Relaxed structures from a DFT study of interstitial Co in MgO (Fm-3m)

They can include metastable forms and reference structures, such as a clean host or a free molecule. Learned potentials proposed many of the starting structures, and made any amorphous part.

A periodic cell (CoMg39O39, atomic moments summing to 1 μB), relaxed in r2SCAN with forces of up to 0.25 eV/Å left:
79
Lattice="-6.306 4.204 6.306 -6.306 -6.306 4.204 6.306 4.204 6.306" pbc="T T T"
Mg -1.975 -0.032 1.975
O 0.061 0.007 2.039
O -2.097 -2.1 2.066
Co -3.174 0.779 3.753
Mg -4.212 -4.225 4.175
O -4.261 -2.221 4.21
Mg -2.079 -2.132 4.185
O -1.76 -0.207 4.214
Mg 0.123 -0.009 4.181
Mg 2.132 2.109 4.195
O 0.093 2.152 4.18
Mg -1.841 2.389 4.241
Mg -4.657 -0.396 4.535
Mg -2.096 0.01 6.225
Mg -4.186 2.082 6.198
Mg -6.279 -4.202 6.266
O -4.196 -4.221 6.292
O -6.294 -2.075 6.271
O -2.115 -2.112 6.295
O 0.046 0.024 6.298
O -6.317 2.101 6.279
Mg 0.042 2.112 6.309
O 2.118 2.114 6.29
O -2.059 2.156 6.287
Mg -4.185 -2.18 6.364
O -4.293 -0.059 6.413
Mg -6.402 0.032 6.381
O 2.045 4.228 8.308
O -4.183 -2.099 8.407
Mg -2.092 -2.076 8.38
O -8.375 -2.007 8.384
Mg -6.239 -2.028 8.392
Mg -8.425 0.032 8.403
O -6.317 0.026 8.417
Mg -4.189 0.022 8.409
O -2.099 0.02 8.357
Mg -0.002 0.012 8.366
Mg -6.274 2.113 8.392
O -4.188 2.112 8.362
Mg -2.108 2.115 8.36
O -0.003 2.117 8.394
Mg 2.107 2.136 8.4
Mg -4.184 4.197 8.357
O -2.104 4.219 8.376
Mg -0.007 4.228 8.381
O 1.95 6.491 10.429
O -10.492 -2.089 10.466
Mg -8.401 -2.055 10.51
O -6.308 -2.088 10.473
Mg -4.202 -2.09 10.48
O -2.087 -2.097 10.47
O -8.411 0.013 10.492
Mg -6.299 0.008 10.496
O -4.188 0.006 10.478
Mg -2.105 -0.002 10.459
O -0.006 -0.026 10.466
Mg -0.112 1.996 10.462
O -6.235 2.061 10.482
Mg -4.189 2.102 10.475
O -2.129 2.104 10.463
O -4.174 4.213 10.484
Mg -2.138 4.211 10.476
O -0.151 4.18 10.511
O -2.11 6.321 10.485
Mg -0.036 6.33 10.467
Mg -4.231 0.062 12.549
O -2.021 0.091 12.509
Mg -8.408 0.005 12.589
O -6.337 0.015 12.575
Mg -6.308 2.124 12.575
O -4.193 2.138 12.568
Mg -2.105 2.137 12.569
Mg -4.192 4.22 12.608
O -2.123 4.224 12.6
Mg -2.106 6.316 12.576
O -6.33 2.142 14.674
Mg -4.219 2.158 14.668
O -4.204 4.225 14.694
Mg -6.276 2.094 16.754
